{"compound": "cubic BaZrO3", "space_group": "Pm-3m", "method": "r2SCANh", "modulus of elasticity in shear (isotropic) [GPa]": 103, "polycrystalline Young's modulus E [GPa]": 257, "effective isotropic Poisson ratio": 0.244, "C11 [GPa]": 327, "C12 [GPa]": 88.0, "C13 [GPa]": 88.0, "lab value": "shear modulus 103 GPa (cubic perovskite), Young's modulus 240.5 GPa (polycrystal, 96% dense, 298 K), Poisson's ratio 0.237 (polycrystal, 96% dense, 298 K)"}
{"compound": "zinc-blende CuBr", "method": "r2SCANh", "modulus of elasticity in shear (isotropic) [GPa]": 11.4, "polycrystalline Young's modulus E [GPa]": 31.6, "effective isotropic Poisson ratio": 0.390, "C11 [GPa]": 56.1, "C12 [GPa]": 43.6, "C13 [GPa]": 43.6, "lab value": "C11 43.5 GPa, C12 34.9 GPa"}
{"compound": "rhombohedral Sb", "method": "PBE+D3", "modulus of elasticity in shear (isotropic) [GPa]": 32.2, "polycrystalline Young's modulus E [GPa]": 78.4, "effective isotropic Poisson ratio": 0.215, "C11 [GPa]": 106, "C12 [GPa]": 24.1, "C13 [GPa]": 28.4, "lab value": "shear modulus 19.3 GPa, Young's modulus 77.9 GPa (as-cast), Poisson's ratio 0.33 (rhombohedral, polycrystal, derived from measured elastic moduli), C11 99.4 GPa (single crystal, 298 K), C12 30.9 GPa (single crystal, 298 K), C13 27 GPa (trigonal, single crystal, 298 K)"}
{"compound": "Ge", "method": "optB88-vdW", "modulus of elasticity in shear (isotropic) [GPa]": 45.1, "polycrystalline Young's modulus E [GPa]": 108, "effective isotropic Poisson ratio": 0.197, "C11 [GPa]": 103, "C12 [GPa]": 37.3, "C13 [GPa]": 37.3, "lab value": "shear modulus 54.8 GPa, Young's modulus 132 GPa, Poisson's ratio 0.278 (close to -s12/s11, cube-axis value), C11 129 GPa (cubic, single crystal, 298 K), C12 48 GPa (diamond)"}
{"compound": "3R-CuCrO₂", "method": "HSEsol", "modulus of elasticity in shear (isotropic) [GPa]": 61.8, "polycrystalline Young's modulus E [GPa]": 167, "effective isotropic Poisson ratio": 0.350, "C11 [GPa]": 261, "C12 [GPa]": 87.2, "C13 [GPa]": 142, "lab value": "C11 242 GPa (experimental value quoted from Aktas et al.)"}
{"compound": "aragonite-type SrCO₃", "method": "r2SCAN0", "modulus of elasticity in shear (isotropic) [GPa]": 34.4, "polycrystalline Young's modulus E [GPa]": 88.1, "effective isotropic Poisson ratio": 0.282, "C11 [GPa]": 79.5, "C12 [GPa]": 35.6, "C13 [GPa]": 46.3, "lab value": "shear modulus 32 GPa (strontianite (aragonite type), single crystal, 298 K, aggregate from single-crystal stiffnesses, Brillouin spectroscopy)"}
{"compound": "antifluorite Na2S", "space_group": "Fm-3m", "method": "OFR2", "modulus of elasticity in shear (isotropic) [GPa]": 19.7, "polycrystalline Young's modulus E [GPa]": 49.6, "effective isotropic Poisson ratio": 0.256, "C11 [GPa]": 61.4, "C12 [GPa]": 20.0, "C13 [GPa]": 20.0, "lab value": "C11 81.4 GPa (antifluorite), C12 33.4 GPa (antifluorite)"}
{"compound": "C16 CuAl₂", "method": "rev-vdW-DF2", "modulus of elasticity in shear (isotropic) [GPa]": 39.2, "polycrystalline Young's modulus E [GPa]": 104, "effective isotropic Poisson ratio": 0.326, "C11 [GPa]": 176, "C12 [GPa]": 63.6, "C13 [GPa]": 56.2, "lab value": "shear modulus 41.4 GPa (4.2 K, ultrasonic pulse-echo), Young's modulus 109.9 GPa (theta phase, 4.2 K, pulse-echo-overlap ultrasound), Poisson's ratio 0.34"}
{"compound": "szomolnokite (FeSO4·H2O)", "space_group": "C2/c", "method": "B3LYP", "modulus of elasticity in shear (isotropic) [GPa]": 24.6, "polycrystalline Young's modulus E [GPa]": 62.5, "effective isotropic Poisson ratio": 0.272, "C11 [GPa]": 109, "C12 [GPa]": 53.1, "C13 [GPa]": 26.9}
{"compound": "tetragonal CeCu₂Si₂", "space_group": "No. 139", "method": "r2SCAN meta-GGA", "modulus of elasticity in shear (isotropic) [GPa]": 77.6, "polycrystalline Young's modulus E [GPa]": 190, "effective isotropic Poisson ratio": 0.221, "C11 [GPa]": 215, "C12 [GPa]": 46.2, "C13 [GPa]": 75.1}
{"compound": "V", "space_group": "Im-3m", "method": "revTPSS", "modulus of elasticity in shear (isotropic) [GPa]": 35.2, "polycrystalline Young's modulus E [GPa]": 99.6, "effective isotropic Poisson ratio": 0.416, "C11 [GPa]": 284, "C12 [GPa]": 155, "C13 [GPa]": 155, "lab value": "shear modulus 46.7 GPa (A2), Young's modulus 127.6 GPa (isotropic), Poisson's ratio 0.36 (293 K), C11 228.7 GPa (cubic, single crystal, 300 K), C12 120 GPa (298 K, ultrasonic pulse superposition)"}
{"compound": "alpha-NbO2", "space_group": "I41/a", "method": "revPBE+D3", "modulus of elasticity in shear (isotropic) [GPa]": 80.7, "polycrystalline Young's modulus E [GPa]": 216, "effective isotropic Poisson ratio": 0.336, "C11 [GPa]": 366, "C12 [GPa]": 111, "C13 [GPa]": 166, "lab value": "shear modulus 97.19 GPa (tetragonal, 296 K, Hill average from single-crystal constants, ultrasonic pulse), Poisson's ratio 0.319 (tetragonal, 296 K, Hill average from single-crystal constants, ultrasonic pulse), C11 433 GPa (low-temperature phase (distorted rutile), single crystal, low temperature), C12 93 GPa (single crystal, 293 K), C13 171 GPa (low-temperature phase (distorted rutile), at low temperature)"}
{"compound": "tetragonal CeVO₄", "space_group": "No. 141", "method": "r2SCANh", "modulus of elasticity in shear (isotropic) [GPa]": 39.3, "polycrystalline Young's modulus E [GPa]": 106, "effective isotropic Poisson ratio": 0.353, "C11 [GPa]": 211, "C12 [GPa]": 37.9, "C13 [GPa]": 78.7}
{"compound": "tellurantimony (Sb₂Te₃)", "method": "r2SCANh", "modulus of elasticity in shear (isotropic) [GPa]": 12.9, "polycrystalline Young's modulus E [GPa]": 32.2, "effective isotropic Poisson ratio": 0.251, "C11 [GPa]": 70.5, "C12 [GPa]": 18.6, "C13 [GPa]": 10.3, "lab value": "shear modulus 18 GPa (polycrystal, 300 K, resonant ultrasound), Young's modulus 45 GPa (polycrystal, 300 K, resonant ultrasound)"}
{"compound": "SmAlO3", "space_group": "Pnma", "method": "LAK", "modulus of elasticity in shear (isotropic) [GPa]": 124, "polycrystalline Young's modulus E [GPa]": 308, "effective isotropic Poisson ratio": 0.239, "C11 [GPa]": 321, "C12 [GPa]": 106, "C13 [GPa]": 107, "lab value": "shear modulus 123 GPa (perovskite, isotropic aggregate)"}
{"compound": "CsCl-type TiFe", "method": "PBE+D3", "modulus of elasticity in shear (isotropic) [GPa]": 108, "polycrystalline Young's modulus E [GPa]": 275, "effective isotropic Poisson ratio": 0.280, "C11 [GPa]": 415, "C12 [GPa]": 105, "C13 [GPa]": 105, "lab value": "C11 310 GPa (B2 (CsCl type), ultrasonic resonance and velocity), C12 86 GPa (B2 (CsCl type), ultrasonic resonance and velocity)"}
{"compound": "AlB2-type CrB2", "space_group": "P6/mmm", "method": "RPBE", "modulus of elasticity in shear (isotropic) [GPa]": 180, "polycrystalline Young's modulus E [GPa]": 430, "effective isotropic Poisson ratio": 0.194, "C11 [GPa]": 574, "C12 [GPa]": 120, "C13 [GPa]": 90.7, "lab value": "shear modulus 175 GPa (single crystal, 300 K, rectangular parallelepiped resonance), Young's modulus 540 GPa, Poisson's ratio 0.206 (single crystal, 300 K, rectangular parallelepiped resonance), C11 583.7 GPa (single crystal, 300 K, rectangular parallelepiped resonance), C12 117.3 GPa (single crystal, 300 K, rectangular parallelepiped resonance), C13 119.7 GPa (single crystal, 300 K, rectangular parallelepiped resonance)"}
{"compound": "TiN", "method": "rev-vdW-DF2", "modulus of elasticity in shear (isotropic) [GPa]": 196, "polycrystalline Young's modulus E [GPa]": 480, "effective isotropic Poisson ratio": 0.225, "C11 [GPa]": 622, "C12 [GPa]": 125, "C13 [GPa]": 125, "lab value": "shear modulus 210 GPa (polycrystal, 298 K), Young's modulus 345 GPa, Poisson's ratio 0.19 (cubic), C11 631 GPa (cubic), C12 171 GPa (cubic)"}
{"compound": "cubic LaRu₄Sb₁₂", "space_group": "No. 204", "method": "r2SCAN meta-GGA", "modulus of elasticity in shear (isotropic) [GPa]": 56.3, "polycrystalline Young's modulus E [GPa]": 143, "effective isotropic Poisson ratio": 0.265, "C11 [GPa]": 206, "C12 [GPa]": 48.9, "C13 [GPa]": 48.9, "lab value": "C11 167.6 GPa (single crystal, 77 K, ultrasound)"}
{"compound": "BaMn2P2", "space_group": "I4/mmm", "method": "DFT (PBEsol)", "modulus of elasticity in shear (isotropic) [GPa]": 52.3, "polycrystalline Young's modulus E [GPa]": 132, "effective isotropic Poisson ratio": 0.266, "C11 [GPa]": 157, "C12 [GPa]": 74.5, "C13 [GPa]": 68.7}
{"compound": "tetragonal WSi2", "space_group": "I4/mmm", "method": "DFT (PBEsol)", "modulus of elasticity in shear (isotropic) [GPa]": 200, "polycrystalline Young's modulus E [GPa]": 467, "effective isotropic Poisson ratio": 0.167, "C11 [GPa]": 443, "C12 [GPa]": 128, "C13 [GPa]": 101, "lab value": "shear modulus 204 GPa, Young's modulus 438 GPa (tetragonal), Poisson's ratio 0.15 (single crystal, ultrasonic pulse echo at room temperature), C11 442.8 GPa, C12 121.7 GPa, C13 81 GPa"}
{"compound": "RbCaF3", "space_group": "Pm-3m", "method": "PBE+D3", "modulus of elasticity in shear (isotropic) [GPa]": 27.6, "polycrystalline Young's modulus E [GPa]": 70.0, "effective isotropic Poisson ratio": 0.268, "C11 [GPa]": 108, "C12 [GPa]": 21.1, "C13 [GPa]": 21.1, "lab value": "shear modulus 27.28 GPa (perovskite, 298 K, Hill average of measured single-crystal constants, ultrasonic pulse), Poisson's ratio 0.27 (cubic perovskite, 298 K, Hill average of measured single-crystal elastic constants, ultrasonic pulse)"}
{"compound": "Ru", "method": "BEEF-vdW", "modulus of elasticity in shear (isotropic) [GPa]": 188, "polycrystalline Young's modulus E [GPa]": 466, "effective isotropic Poisson ratio": 0.237, "C11 [GPa]": 542, "C12 [GPa]": 171, "C13 [GPa]": 157, "lab value": "shear modulus 172 GPa, Young's modulus 431.49 GPa (hcp), Poisson's ratio 0.25 (hcp), C11 562.6 GPa (hcp, single crystal, 298 K, adiabatic), C12 188 GPa (hcp, 300 K), C13 168.2 GPa (hcp)"}
{"compound": "C54 TiSi2", "space_group": "Fddd", "method": "vdW-DF-cx", "modulus of elasticity in shear (isotropic) [GPa]": 116, "polycrystalline Young's modulus E [GPa]": 276, "effective isotropic Poisson ratio": 0.190, "C11 [GPa]": 323, "C12 [GPa]": 30.0, "C13 [GPa]": 86.3, "lab value": "shear modulus 116.9 GPa (single crystal, Hill average of Nakamura's measured elastic constants), Young's modulus 250 GPa, Poisson's ratio 0.188 (single crystal, Hill average of Nakamura's measured elastic constants)"}